Calculated properties

[GFN1-xTB (tight binding)] Sn8Si7C (R3m, no. 160): volume = 25.1 Å³ per atom
[AM05] BaReF6 (R-3m): magnetic moment = 0.38 μB per atom
[r2SCAN+rVV10] ScMn2Ga4 (I4/mmm, no. 139): formation energy = -0.41 eV per atom
[rev-vdW-DF2] PdAlF6 (C2/m, no. 12), using the PdInF6 cell parameters: calculated band gap = 0.00 eV
[hybrid DFT (HSE06)] Ag2ZnGa2S5 (Cm), on the lattice of Ag2ZnIn2S5: calculated smallest direct gap = 1.367 eV
[MACE-MPA-0 (machine-learned potential)] ThCu2P2 (P-3m1, no. 164): elastic constant C44 = 28.59 GPa, Poisson's ratio (Hill average) = 0.311
[HSE06+D3] YbOCl (R-3m, no. 166), -2% axial strain in the [11-20] direction: lattice constant c = 28.07 Å, density = 6.871 g/cm³, mean distance to the nearest neighbour = 2.359 Å, shortest distance from Cl to its first shell of neighbours = 2.712 Å, longest distance from Cl to its first shell of neighbours = 2.748 Å, mean transverse strain = 0.632 %; vs lab value: unstrained YbOCl (R-3m): a = 3.725, c = 27.84 Å (powder, X-ray diffraction)
[DFT (PBEsol)] CoAuCuBi3 (P-3m1, no. 164): formation energy = 0.08 eV per atom